With HSE06 hybrid DFT, we obtain for Ge8Te7Se (R3m) a calculated energy band gap of 0.62 eV.
Calculations on ordered In0.25Al0.75P (P-43m, cubic) with HSE06 hybrid DFT yield a calculated energy band gap of 2.40 eV.
With an optimally tuned hybrid, we obtain for Ca2(O2)F2 (C2/m) a calculated energy band gap of 8.25 eV.
Calculations on the strontium magnesium oxide Sr3MgO (Pm-3m, cubic) with r2SCAN meta-GGA yield a calculated energy band gap of 0.00 eV.
With HSE06 hybrid DFT, we obtain for ordered AlSb0.5As0.5 (I-42d, tetragonal) a calculated energy band gap of 1.83 eV.
With r2SCAN meta-GGA, we obtain for the zinc beryllium telluride ZnBe3Te4 (P-43m, cubic) a calculated energy band gap of 2.26 eV.
With r2SCAN meta-GGA, we obtain for Zr2IrZn intermetallic (P2_1/m, monoclinic) a calculated energy band gap of 0.00 eV.
Calculations on Ti3SnC2 MAX phase with r2SCAN meta-GGA yield a calculated energy band gap of 0.00 eV.
With r2SCAN meta-GGA, we obtain for double perovskite Sr2CdWO6 (P2_1/c, monoclinic) a calculated energy band gap of 3.66 eV.
Experimentally, Ba2ScTaO6 (Fm-3m) has a band gap of 4.66 eV (powder, diffuse reflectance). Calculations on cubic double perovskite Ba2ScTaO6 with r2SCAN meta-GGA yield a calculated energy band gap of 3.63 eV.
Calculations on the magnesium zinc sulfide Mg2ZnS3 (Cmc2_1, orthorhombic) with HSE06 hybrid DFT yield a calculated energy band gap of 4.23 eV.
Calculations on the calcium tungsten nitride CaWN3 (C2/m, monoclinic) with HSE06 hybrid DFT yield a calculated energy band gap of 1.44 eV.
With r2SCAN+rVV10, we obtain for the calcium aluminum arsenide Ca3AlAs3 (Pnma, orthorhombic) a calculated energy band gap of 1.03 eV.
When Hf (phase not stated) is measured, the band gap is 0 eV (a metal, no gap). With r2SCAN meta-GGA, we obtain for fcc hafnium metal a calculated energy band gap of 0.00 eV.
Calculations on Mg2CdSe3 (Cc) with r2SCAN meta-GGA yield a calculated energy band gap of 2.46 eV.
Calculations on strontium zinc niobate (P-3m1, trigonal) with HSE06 hybrid DFT yield a calculated energy band gap of 4.35 eV.